crystal  symmetry  case  theory  remark  highest-frequency Γ mode without LO–TO splitting [1/cm]  experiment
anosovite-type Ta₃N₅  -  +1.5% biaxial strain in the (010) plane  r²SCAN  without LO-TO splitting  884  Ta3N5 (orthorhombic Ta3N5, Cmcm): highest zone-centre phonon 910 cm⁻¹ (film, 300 K, Raman spectroscopy)
Mg2 N3 P1  Cmc2₁, orthorhombic  +0.5% uniaxial strain along [001]  r²SCAN  without LO-TO splitting  1003  -
O6 Pb1 Sr1 Ti2  Pmm2, orthorhombic  -  PET-OMat-S (machine-learned potential)  doubtful: it relaxed to a cell whose proportions differ from the given one's by over 8%; without LO-TO splitting  749  -
Hg1 Pb3 S2 Se2  Pmm2, orthorhombic  -  PET-OMat-S (machine-learned potential)  without LO-TO splitting  196  -
C1 Cu2 La1 Ru2  P4/mmm, tetragonal  -  GGA-PBEsol  without LO-TO splitting  497  -
Cd5 S1 Te4  I4̄, tetragonal  +1.12% shear strain between [001] and [110]  r²SCAN  without LO-TO splitting  252  -
Au1 In2 Ti1  P4/mmm, tetragonal  -  MACE-MPA-0 (machine-learned potential)  without LO-TO splitting  178  -
Mg1 O4 S1  I4̄, tetragonal  -  GGA-PBEsol  without LO-TO splitting  1131  Mg1 O4 S1 (Pnma): highest zone-centre phonon 1256 cm⁻¹ (powder, Raman spectroscopy)
ScZnAlO4  Imma  -  r²SCAN  without LO-TO splitting  696  -
Co1 In2 Y1  Cmcm, orthorhombic  -  GGA-PBEsol  without LO-TO splitting  206  -
Cd2 Ga3 Si1 Y6  I4mm, tetragonal  -  GGA-PBEsol  without LO-TO splitting  243  -
Ce1 Mg1 Sn1  I4/mmm, tetragonal  +3% biaxial strain in the (100) plane  PET-OMat-S (machine-learned potential)  without LO-TO splitting  208  -
Sc1 Sr2  I4/mmm, tetragonal  -  rSCAN  without LO-TO splitting  148  -
Al3 In2 N5  R3m, rhombohedral  at 15 GPa  GGA-PBEsol  without LO-TO splitting  898  -
Na3Ba3P2Sb  P-62m  -  r²SCAN  without LO-TO splitting  199  -
C1 Nb2 Si1  Pmn2₁, orthorhombic  -  GGA-PBEsol  without LO-TO splitting  702  -
Ba2IrZnN  P4/mmm  +2% uniaxial strain along [110]  N12  without LO-TO splitting  856  -
O3 Ti1 Zn1  Cmc2₁, orthorhombic  +3% uniaxial strain along [010]  GGA-PBEsol  without LO-TO splitting  752  -
CuAu-I GaAlAs₂  -  -  r²SCAN  without LO-TO splitting  375  -
Be2 Mg1 S2 Se1  Cc, monoclinic  +1.2% uniaxial strain along [001]  GGA-PBEsol  without LO-TO splitting  558  -
high-pressure orthorhombic FeP₄  -  -  GGA-PBEsol  without LO-TO splitting  522  -
Ir3 O8 W1  Immm, orthorhombic  -  r²SCAN  without LO-TO splitting  773  -
Al5 As2 P3  Imm2, orthorhombic  at 4 GPa  GGA-PBEsol  without LO-TO splitting  460  -
Ir1 Sn1 Sr1  P4/nmm, tetragonal  -  SevenNet-l3i5 (machine-learned potential)  without LO-TO splitting  172  -
Bi2Sn2O7  C2/m  at 12 GPa  r²SCAN  without LO-TO splitting  722  -
La2LuAlO6  P21/c  -  MACE-MPA-0+D3(BJ) (machine-learned potential)  without LO-TO splitting  671  -
Cr1 Lu2 O6  I4̄2m, tetragonal  on the lattice of Lu2MoO6  GGA-PBEsol  without LO-TO splitting  933  -
Ga1 In1 P1 Sb1  Pmm2, orthorhombic  +2% biaxial strain in the (100) plane  r²SCAN  without LO-TO splitting  295  -
Cl4 Hg1 Pb2  C2/m, monoclinic  on the lattice of HgPb2Br4  GGA-PBEsol  without LO-TO splitting  186  -
CdZn7Te8  P3m1  -  r²SCAN  without LO-TO splitting  200  -
Cd3 Mn3 S2 Se4  P3̄m1, trigonal  -  PET-OMat-S (machine-learned potential)  not the ground state; without LO-TO splitting  233  -
wurtz-stannite MgCu₂SiS₄  -  -3.6% biaxial strain in the (010) plane, other dimensions held  GGA-PBEsol  without LO-TO splitting  554  -